optB88-vdW run on HfCuSi2 (P4/nmm) finished: DOS within ~0.2 eV of EF = 0.399 states/eV per atom
MACE-MPA-0 (machine-learned potential) run on MgBi₂O₄ (No. 12) finished: atomic volume = 15.7 Å³/atom
optB86b-vdW run on ordered BaTe₀.₇₅Se₀.₂₅ (No. 221) finished: atomic volume = 41.0 Å³/atom
r2SCAN meta-GGA run on Na₂CdGeSe₄ (No. 82) finished: εs = 8.6
HSE06 hybrid DFT run on Sr₃PCl₃ (No. 221) finished: calculated E_gap = 2.40 eV
SOGGA run on Sc2In2AlN5 (R-3m) (remark: without LO-TO splitting) finished: highest-frequency Γ mode without LO–TO splitting = 662 cm^-1
PBEsol+D3(BJ) run on CaSn₃O₄ (No. 190) finished: average electron effective mass = 0.63 m_e
DFT (PBEsol) run on BaCa₂Mg (No. 225) (remark: without LO-TO splitting) finished: highest-frequency Γ mode without LO–TO splitting = 149 cm^-1
HSE12 run on MnPd₅P (No. 123) finished: net spin moment = 0.68 μ_B/atom [experimental value: saturation moment per atom 0.5714 μB (anti-CeCoIn5-type tetragonal, powder, 2 K, isothermal magnetization)]
DFT (PBEsol) run on TaTiRh₄Al₆ (No. 139) finished: DOS within ~0.4 eV of EF = 0.354 states/eV per atom, G_Hill = 97.26 GPa, polycrystalline Young's modulus (Hill) = 247.3 GPa, highest zone-center phonon frequency of the computed cell = 397.8 cm^-1, excess enthalpy over a mechanical mixture of P4/mmm TiRh₂Al₃ and P4/mmm TaRh₂Al₃ = -8.962 meV/atom, Poisson's ratio (Voigt–Reuss–Hill average) = 0.271
SOGGA run on Zr3ON (R-3) finished: calculated E_gap = 0.00 eV
r2SCAN meta-GGA run on Ti4PdInC2 (P-6m2), on the lattice of Ti4CuInC2 finished: calculated E_gap = 0.00 eV